DFT results

NiCN<sub>2</sub> (space group P6<sub>3</sub>/mmc)
functional: r2SCAN+rVV10
maximum local magnetic moment: 1.47 μ_B
saturation magnetization: 0.00 T
energy gain of the FM state over the most stable alternative spin configuration: -160 meV per magnetic atom

ZnMnCl<sub>4</sub> (space group Fdd2)
functional: r2SCAN+U
maximum local magnetic moment: 4.48 μ_B
saturation magnetization: 0.00 T
energy gain of the FM state over the most stable alternative spin configuration: -14 meV per magnetic atom

Rb4Co3O8 (space group P-4)
functional: r2SCAN+U
remark: the magnetic order is undecided
maximum local magnetic moment: 2.70 μ_B
saturation magnetization: 0.00 T
Fermi-level spin polarization magnitude: 0.0 %
energy gain of the FM state over the most stable alternative spin configuration: -136 meV per magnetic atom

MnSeO<sub>3</sub> (space group C2/m)
functional: r2SCAN+U
maximum local magnetic moment: 4.21 μ_B
saturation magnetization: 0.00 T
energy gain of the FM state over the most stable alternative spin configuration: -62.2 meV per magnetic atom
expt.: MnSeO3 (Pnma): ordered moment = 4.64 μB (for Mn, 2.6 K, neutron powder diffraction)

RbMnZrF<sub>7</sub> (space group Cmcm)
functional: r2SCAN+U
remark: the magnetic order is undecided
maximum local magnetic moment: 4.30 μ_B
saturation magnetization: 0.38 T
energy gain of the FM state over the most stable alternative spin configuration: 0.0 meV per magnetic atom

Mn<sub>6</sub>Ir<sub>2</sub>Au<sub>2</sub>Al (space group I4/mmm)
functional: r2SCAN meta-GGA
maximum local magnetic moment: 3.86 μ_B
saturation magnetization: 0.00 T
Fermi-level spin polarization magnitude: 0.0 %
energy gain of the FM state over the most stable alternative spin configuration: -331 meV per magnetic atom

BaMnSbF (space group P4/nmm)
functional: r2SCAN+U
maximum local magnetic moment: 4.43 μ_B
saturation magnetization: 0.00 T
energy gain of the FM state over the most stable alternative spin configuration: -200.4 meV per magnetic atom
expt.: ordered moment = 3.66 μB (tetragonal ZrCuSiAs-type, for Mn, 4 K, neutron powder diffraction)

Eu<sub>3</sub>Pt<sub>3</sub>Si<sub>2</sub>P (space group P-62m)
functional: r2SCAN+rVV10
remark: the magnetic order is undecided
maximum local magnetic moment: 6.67 μ_B
saturation magnetization: 1.26 T
Fermi-level spin polarization magnitude: 54 %
energy gain of the FM state over the most stable alternative spin configuration: 0.0 meV per magnetic atom

Au<sub>2</sub>ReCl<sub>6</sub> (space group C2/m)
functional: r2SCAN+rVV10
maximum local magnetic moment: 1.68 μ_B
saturation magnetization: 0.00 T
energy gain of the FM state over the most stable alternative spin configuration: -15 meV per magnetic atom

Cu<sub>6</sub>NiS<sub>7</sub> (space group R3)
functional: r2SCAN meta-GGA
maximum local magnetic moment: 0.86 μ_B
saturation magnetization: 0.04 T
Fermi-level spin polarization magnitude: 12 %
energy gain of the FM state over the most stable alternative spin configuration: 7 meV per magnetic atom

La<sub>2</sub>CuFeO<sub>6</sub> (space group P2<sub>1</sub>/c)
functional: r2SCAN+U
maximum local magnetic moment: 3.86 μ_B
saturation magnetization: 0.00 T
energy gain of the FM state over the most stable alternative spin configuration: -139 meV per magnetic atom

Li<sub>4</sub>MnN<sub>5</sub> (space group P-3)
functional: GGA-PBE
maximum local magnetic moment: 0.55 μ_B
saturation magnetization: 0.00 T
energy gain of the FM state over the most stable alternative spin configuration: -26 meV per magnetic atom

LiFeF<sub>6</sub> (space group R-3)
functional: r2SCAN+U
remark: the magnetic order is undecided
maximum local magnetic moment: 2.49 μ_B
saturation magnetization: 0.00 T
energy gain of the FM state over the most stable alternative spin configuration: 0.0 meV per magnetic atom

CePt<sub>3</sub>B (space group P4mm)
functional: r2SCAN meta-GGA
maximum local magnetic moment: 0.86 μ_B
saturation magnetization: 0.13 T
Fermi-level spin polarization magnitude: 65 %
energy gain of the FM state over the most stable alternative spin configuration: 1 meV per magnetic atom

Rb<sub>2</sub>VNCl<sub>5</sub> (space group I4/mmm)
functional: r2SCAN+rVV10
maximum local magnetic moment: 1.30 μ_B
saturation magnetization: 0.00 T

VTcBr6 (space group P42/m)
functional: r2SCAN+U+rVV10
maximum local magnetic moment: 2.34 μ_B
saturation magnetization: 0.00 T
energy gain of the FM state over the most stable alternative spin configuration: -178 meV per magnetic atom

Ba2NiRuO6 (space group Fm-3m)
functional: r2SCAN+U
maximum local magnetic moment: 1.73 μ_B
saturation magnetization: 0.36 T
Fermi-level spin polarization magnitude: 100 %
energy gain of the FM state over the most stable alternative spin configuration: 16 meV per magnetic atom

NaCrTc<sub>2</sub>O<sub>6</sub> (space group Cm)
functional: r2SCAN+U
maximum local magnetic moment: 2.37 μ_B
saturation magnetization: 0.00 T
energy gain of the FM state over the most stable alternative spin configuration: -138 meV per magnetic atom

CrNbS2Cl4 (space group Fdd2)
functional: GGA-PBE
maximum local magnetic moment: 2.58 μ_B
saturation magnetization: 0.00 T
energy gain of the FM state over the most stable alternative spin configuration: -2 meV per magnetic atom

TlMoCl4 (space group C2/c)
functional: r2SCAN+rVV10
maximum local magnetic moment: 1.91 μ_B
saturation magnetization: 0.00 T
energy gain of the FM state over the most stable alternative spin configuration: -81.7 meV per magnetic atom

K<sub>2</sub>Cr<sub>3</sub>SbO<sub>8</sub> (space group P-1)
functional: r2SCAN+U
maximum local magnetic moment: 2.45 μ_B
saturation magnetization: 0.00 T
energy gain of the FM state over the most stable alternative spin configuration: -6 meV per magnetic atom

Tl<sub>2</sub>CoI<sub>4</sub> (space group P2<sub>1</sub>)
functional: r2SCAN+U+rVV10
maximum local magnetic moment: 2.58 μ_B
saturation magnetization: 0.00 T
energy gain of the FM state over the most stable alternative spin configuration: -1 meV per magnetic atom

tetragonal Mn<sub>2</sub>FeGa
functional: r2SCAN meta-GGA
maximum local magnetic moment: 3.67 μ_B
saturation magnetization: 0.21 T
Fermi-level spin polarization magnitude: 41 %
energy gain of the FM state over the most stable alternative spin configuration: -56 meV per magnetic atom
expt.: Mn2FeGa (tetragonal Heusler (D0_22-type), I4/mmm): saturation moment per atom = 0.1775 μB (5 K, magnetometry)

MnF<sub>3</sub> (space group I4/mcm)
functional: r2SCAN+U
maximum local magnetic moment: 3.47 μ_B
saturation magnetization: 0.84 T
Fermi-level spin polarization magnitude: 100 %
energy gain of the FM state over the most stable alternative spin configuration: 123 meV per magnetic atom
expt.: MnF3 (monoclinic, C2/c): ordered moment = 4 μB (for Mn, 4.2 K)